First-principles data

At the GFN1-xTB (tight binding) level, rhombohedral Pb₃MgSe₂Te₂ [R3m, No. 160] (+2% biaxial strain parallel to (101̄0)) shows a strain energy of 5.683 meV atom⁻¹ and a mean in-plane stress (negative in compression) of 1.714 GPa.
According to r²SCAN, monoclinic PbS [P2₁/m, No. 11] (6 GPa) has a theoretical direct band gap of 0.905 eV. As measured, PbS (rocksalt, Fm-3m) at ambient pressure has a smallest direct gap of 0.41 eV (300 K, direct).
According to MACE-MPA-0 (machine-learned potential), trigonal LaPtSbO₆ [P312, No. 149] (-0.8% biaxial strain parallel to (0001)) has a strain energy of 1.205 meV atom⁻¹ and a mean in-plane stress (negative in compression) of -1.698 GPa.
According to PET-MAD-S 1.6 (machine-learned potential), tetragonal CdZn₂S₃ [I4̄m2, No. 119] (+1.5% biaxial strain parallel to (001)) has a mean κ_lat (T = 300 K) of 11.67 W m-1 K-1, a 300 K lattice thermal conductivity (LTC) transverse to the c axis of 12.77 W m-1 K-1 and a Tr(κ_L)/3 at 300 K with zero isotopic mass variance of 12.36 W m-1 K-1.
At the TPSS level, tetragonal AuGaSe₂ [P4₂/m, No. 84] (remark: doubtful: it includes the strain energy of another functional's geometry) shows a ΔE_f of -0.35 eV atom⁻¹.
At the GAM level, tetragonal RuGa₂ [I4/mmm, No. 139] shows a lowest zone-center optical phonon frequency (negative if imaginary) of 210.0 cm-1.
According to PET-OMAD-S (machine-learned potential), CdO [F-43m] has an atomic volume of 16.2 Å³ per atom. Experiment gives CdO (Fm-3m) a volume of 12.94 Å³/atom (diffraction).
At the LAK level, cubic MgCuNiAl [F4̄3m, No. 216] shows a theoretical energy gap of 0.00 eV.